Within r2SCAN+SOC, a (100)-oriented TiTa$_2$W$_8$ surface (space group No. 12) (d$_{slab}$ = 15.6 Å) is found to have a work function of 4.06 eV.
Within hybrid DFT (HSE06), a (0001)-oriented tantalum surface (space group No. 194) (d$_{slab}$ = 9.3 Å) is found to have a work function of 3.18 eV. When Ta (Im-3m) is measured, the work function is 4.25 eV (value recommended in a review of measurements).